ordered Ga₀.₁₂₅Al₀.₈₇₅ [R3̄m, rhombohedral], (112̄0) surface, 5.5-Å-thick slab
functional: DFT (LDA)
work function: 4.38 eV

BiNaSSe [I4₁md, tetragonal]
functional: DFT (LDA)
remark: doubtful: the k-points may have missed a band edge, or a crossing of bands
hole mass (harmonic mean over directions): 0.145 m_e

wurtzite zinc telluride [P6₃mc, hexagonal], (112̄0) surface, 4.3-Å-thick slab
functional: HSE06@PBE
calculated smallest direct gap: 3.478 eV
experiment: ZnTe (P63mc): optical gap 3.13 eV (nanostructure, 1.5 nm, (11-20) face, UV-Vis absorption)

Ga₄SSeTe₂ [P3m1, trigonal], chlorine replacing sulfur (Cl_{S}), on 1 of 4 sublattice sites
functional: PBE+D3(BJ)
substitution energy: 0.63 eV